When ZnGeAs2 (zinc germanium diarsenide) (space group Pmc21) is calculated with r2SCAN+rVV10, the V/N is 22.3 Å³ per atom. Experimentally, ZnGeAs2 (I-42d) has a volume of 22.40 Å³/atom (diffraction). We ran r2SCAN on Ti5Sc2Ge2N10(0001) surface (space group P-3m1) and found that its work function Φ is 5.19 eV. We ran PBEsol, quasi-harmonic to first order on CoB (space group Pnma) and found that its direction-averaged linear CTE at 300 K from PBEsol is 7.2 ×10⁻⁶ K⁻¹, its PBEsol mean coefficient of linear thermal expansion (CLTE) between 300 and 1000 K is 9.1 ×10⁻⁶ K⁻¹, its thermodynamic Gruneisen parameter γ_th from PBEsol at T = 300 K is 1.74 and its PBEsol temperature derivative of pressure at constant volume at 300 K is 6.90 MPa/K. When chalcopyrite beryllium silicon nitride(102) surface (space group I-42d) is calculated with r2SCAN, the surface energy per unit area is 2.86 J/m^2. When the (331) surface of half-Heusler LiMgP (space group F-43m) is calculated with r2SCAN+rVV10, the surface energy per unit area is 0.93 J/m^2. We ran r2SCAN+rVV10 on ZrHfCl8 (space group P2) and found that its calculated band gap is 4.02 eV. We ran r2SCAN on In3Te2S(010) surface (space group Imm2) and found that its work function Φ is 3.97 eV. When MnCdMg14O16 (space group P4/mmm) is calculated with r2SCAN+U, the largest local moment is 4.17 μB, the net magnetization is 0.00 T and the energy by which FM order is favored over the best competing order is -25 meV per magnetic atom. We ran HSE06 on MgTe (space group F-43m) (temperature: 300) and found that its HSE06 lattice thermal conductivity κ_lat in the c direction at 300 K from the phonon Boltzmann equation is 17.80 W/m-K. We ran Boltzmann equation in r2SCAN+rVV10 on Li2Zn2InGa5As8 (space group Pmm2) (temperature: 300) and found that its isotropically averaged lattice contribution to the thermal conductivity at 300 K (vdW-corrected r2SCAN) is 10.9 W/m-K, its lattice contribution to the thermal conductivity along the least conducting axis at 300 K, calculated by solving the BTE with the r²SCAN functional is 6.79 W/m-K, its max-to-min anisotropy ratio of the phonon thermal conductivity at 300 K from r²SCAN BTE calculations is 1.97, its average frequency-normalised phonon linewidth at 300 K (Boltzmann transport, r2SCAN) is 0.86 % and its proportion of κ_L due to wave-like phonon tunnelling at 300 K (Boltzmann equation, r2SCAN) is 1.62 %. When Sc4SbSeI4 (space group P2/m) is calculated with r2SCAN, the V/N is 30.2 Å³ per atom. We ran r2SCAN on SnMg3Li2B4 (space group P-3m1) and found that its V/N is 14.0 Å³ per atom. When orthorhombic VCaO3 (space group Pnma) (double counting: following, bands: r2scan, kelvin: 600) is calculated with r2SCAN+DMFT at 600 K, the sensitivity of the electrical resistivity to a factor-of-ten decrease in the assumed scattering rate is 69 %. We ran HSE06 on AlSe2O5F (space group P2/c) and found that its calculated band gap is 5.92 eV. We ran r2SCAN, with independent particles on Ni4TiHf3Ge4 (space group P-43m) (gap: own, wavelength: 365, period: 100, width: 30, height: 150) and found that its refractive index n of the film at 365 nm is 4.01 and its imaginary part of the film's refractive index at 365 nm is 2.53. We ran r2SCAN on the (001) surface of CsBaSb (space group P4/nmm) and found that its surface energy per unit area is 0.17 J/m^2. We ran r2SCAN on Cd2TeS (space group P-4m2) and found that its density is 5.33 g/cm^3, its ΔE vs. competing phases is 41 meV atom⁻¹ and its E_coh is 2.48 eV atom⁻¹. We ran HSE06 on Be5MgN4 (space group P63mc) and found that its calculated band gap is 3.78 eV. We ran anisotropic Eliashberg theory in PBEsol on AlBaGe (space group P63/mmc) and found that its superconducting transition temperature from anisotropic Eliashberg theory is 6.4 K. Measurements on AlBaGe (P-6m2) find a superconducting temperature of 6.3 K (by magnetic susceptibility, on a pressed powder). We ran r2SCAN, from the optical spectrum on Lu4Sc9Si2S11 (space group P-1) (wavelength: 555, thickness: 200) and found that its free-carrier plasma energy is 4.49 eV. When the (651) surface of Th2C3 (space group I-43d) is calculated with r2SCAN (remark: perhaps lowered by a distortion), the surface energy per unit area is 1.46 J/m^2. When DyHS (space group P63/mmc) is calculated with r2SCAN+rVV10 with independent particles and HSE06's gap, the Abbe number is 13.7, the difference in optical absorption threshold between polarizations is 1.16 eV, the IPA optical dielectric constant is 6.82, the maximum theoretical power conversion efficiency (PCE) of a solar absorber layer 500 nm thick is 5.5 % and the abs. coeff. (589 nm) is 0.00 per μm. When orthorhombic BiSbSe3 (space group Pnma) is calculated with r2SCAN+rVV10, the density is 6.73 g/cm^3, the ΔE vs. competing phases is 5 meV atom⁻¹ and the E_coh is 3.05 eV atom⁻¹. We ran r2SCAN on ZnSiO3 (zinc metasilicate) (space group P21) and found that its density is 3.59 g/cm^3, its ΔE vs. competing phases is 32 meV atom⁻¹ and its E_coh is 5.36 eV atom⁻¹. Measurements on ZnSiO3 (ilmenite, R-3) find a density of 5.253 g/cm³ (X-ray density, powder X-ray diffraction). When YSiAsO6 (space group P312) is calculated with r2SCAN, the net spin moment is 0.00 μ_B/atom. When β-ruthenium tetraphosphide is calculated with HSE06, the calculated smallest direct gap is 2.13 eV. Measurements on it find a band gap of 0.64 eV (h, triclinic, powder, 400 to 550 K, thermal gap, twice the resistivity activation energy, resistivity vs temperature). We ran r2SCAN on MnNi4Al2Ge (space group R-3m) and found that its density is 7.24 g/cm^3, its ΔE vs. competing phases is 59 meV atom⁻¹, its E_coh is 4.55 eV atom⁻¹ and its density of states at the Fermi level is 0.46 per eV per atom. We ran r2SCAN+rVV10 on BP (boron monophosphide) (space group R3m) and found that its Debye velocity v_D is 8.35 km/s, its max. P-wave velocity V_P over all directions is 12.51 km/s, its lowest elastic wave velocity along any direction is 7.01 km/s, its longitudinal acoustic impedance of the polycrystalline aggregate is 34.7 MRayl and its Cahill's glass limit of the phonon thermal conductivity at 300 K is 1.65 W/m-K. When the (10-10) facet of IrO3 (iridium(VI) oxide) (space group P6322) is calculated with r2SCAN, the surface energy per unit area is 1.11 J/m^2. We ran r2SCAN on GaGeSiP (space group R3m) (temperature: 300, grain: 20) and found that its κ_L,c(300 K) from DFT (r2SCAN) + phonon BTE is 80.33 W/m-K. When VCr2BaO6 (space group Cmc21) (temperature: 300, mass of: Ba, mass: 226.0) is calculated with Boltzmann equation in r2SCAN+U, with Ba's mass set to 226 (remark: without scattering by spins), the b-axis κ_L at 300 K (r2SCAN+U, phonon BTE, one element's mass altered) is 10.36 W/m-K and the phonon thermal conductivity in the c direction at 300 K from the BTE with r2SCAN+U force constants and an artificial mass for one element is 2.93 W/m-K. When TlScSe2 (space group R-3m) is calculated with r2SCAN+rVV10, the calculated band gap is 0.81 eV.